According to r²SCAN+D3(BJ), a two-dimensional crystal of In3Ga3S2Te4 [Cm] (3 ML) has a computed E_g (direct) of 1.359 eV.
According to sX-LDA, GaInAs2 (110) [Pmc21] (10.7 Å thin film) has a computed E_g (direct) of 1.140 eV. In the lab, Ga0.5In0.5As (alloy, F-43m) shows a band gap of 0.72 eV (polycrystal, 300 K, direct, n = 5e16 to 2.5e18 cm-3, photoconductivity).
According to DFT-HSE06, BaMgS2 (100) [Pnma] (14.3 Å thin film) has a computed E_g (direct) of 2.068 eV.
According to HISS, MgBe2N2 (10-11) [P-3m1] (9.1 Å thin film) has a computed E_g (direct) of 4.161 eV.
According to HSEsol, NaCaCoH6 (110) [F-43m] (4.9 Å thin film) has a computed E_g (direct) of 4.723 eV.
According to v2-sregTM, a two-dimensional crystal of beta-copper iodide [P-3m1] (1 ML) has a computed E_g (direct) of 2.334 eV. When bulk CuI (F-43m) is measured, the band gap is 3.12 eV.
According to revTPSS, PoGa2Se4 [I4/m] has a computed E_g (direct) of 1.916 eV.
At the DFT-PBEsol level, a thin (11-20)-oriented layer of Sr2AsI (ca. 9 Å thick, in the ordered crystal's own setting) shows a computed E_g (direct) of 1.125 eV.
At the HSE12s level, Sr2AgO2Br (11-20) [R-3m] (6.0 Å thin film) shows a computed E_g (direct) of 3.267 eV.
According to vdW-DF, Rb2AgRhCl6 [Fm-3m] has a computed E_g (direct) of 0.696 eV.
According to DFT-HSE06, Sn2Ge3Se2Te3 (11-20) [R3m] (6.3 Å thin film) has a computed E_g (direct) of 1.151 eV.
According to DFT-HSE06, Ba2TiS3Se (010) [Immm] (7.3 Å thin film) has a computed E_g (direct) of 0.970 eV.
According to HSEsol, the (100) surface of B5N4P [I-4] (12.1 Å film) has a computed E_g (direct) of 1.606 eV.
At the HSE06+D3 level, Sn3Ge2S2Se8 [Cm] shows a computed E_g (direct) of 1.076 eV.
According to DFT-HSE06, the (0001) surface of MgNiO3 [R-3] (13.5 Å film) has a computed E_g (direct) of 2.789 eV.
According to DFT-r2SCAN, Na2PtS2 (010) [Immm] (9.9 Å thin film) (remark: doubtful: the gap is so narrow that the bands may be crossed or inverted) has a computed E_g (direct) of 0.633 eV.